{"compound": "Ga₂AlP₂As", "space_group": "P3m1, No. 156", "system": "(0001) biaxial strain, ε_∥ = +3.6%, ε_⊥ = 0", "method": "DSH", "calculated minimum direct band gap [eV]": 1.757}
{"compound": "ordered Mg₀.₇₅Cd₀.₂₅O", "space_group": "Pmmm, No. 47", "method": "r2SCAN-L", "volume [Å³ per atom]": 10.4}
{"compound": "tungsten titanium zirconium sulfide WTiZr₂S₈", "space_group": "C2/m, No. 12", "method": "HSE06", "formation energy per atom [eV atom⁻¹]": -1.29}
{"compound": "sodium copper carbide NaCuC₂", "space_group": "P4/mmm, No. 123", "experimental value": "a = 3.766 Å (X-ray powder diffraction)", "method": "r2SCAN", "cell length a [Å]": 3.725, "unit-cell parameter c [Å]": 4.913, "mass per unit volume [g cm⁻³]": 2.692, "avg. NN distance r_NN [Å]": 1.757}
{"compound": "intermetallic Mg₃Y₂Hf", "space_group": "P4/mmm, No. 123", "method": "PET-OMAD-S (machine-learned potential)", "c44 [GPa]": 49.75, "isotropic Poisson ratio (VRH)": 0.283}
{"compound": "calcium mercury zinc telluride CaHg₂Zn₂Te₅", "space_group": "R3m, No. 160", "method": "PBEsol", "remark": "doubtful: the gap is so narrow that the bands may be inverted", "average electron effective mass [m_e]": 0.04}
{"compound": "Cu3S2", "space_group": "R32", "system": "on the lattice of Pd3S2", "method": "TM", "remark": "doubtful: the average over energy may be far from the value at the Fermi level itself, and can even change the other way", "average DOS within approximately ±0.2 eV of the Fermi level [states/eV per atom]": 1.113}
{"compound": "DyIrSi3", "space_group": "I4mm", "method": "HSE06", "calculated electronic band gap [eV]": 0.00}
{"compound": "Mg3ZrRh4", "space_group": "R-3m", "method": "PET-MAD-S 1.6 (machine-learned potential)", "remark": "without LO-TO splitting", "highest-frequency Γ mode without LO–TO splitting [cm-1]": 307}
{"compound": "1T-PdSe₂", "space_group": "P-3m1, No. 164", "method": "SCAN+rVV10", "average DOS within approximately ±0.2 eV of the Fermi level [states/eV per atom]": 0.360, "Fermi-surface average of v_F [10⁵ m/s]": 5.261}
{"compound": "BaFeSeO₆", "space_group": "P312, No. 149", "method": "r2SCAN", "remark": "doubtful", "magnetization M [μB per atom]": 0.22}
{"compound": "α-V2O5", "space_group": "Pmmn", "system": "-1.5% biaxial strain in the (100) plane", "experimental value": "unstrained V2O5 (Pmmn): static permittivity 13.84", "method": "PBEsol", "static k value": 18.7}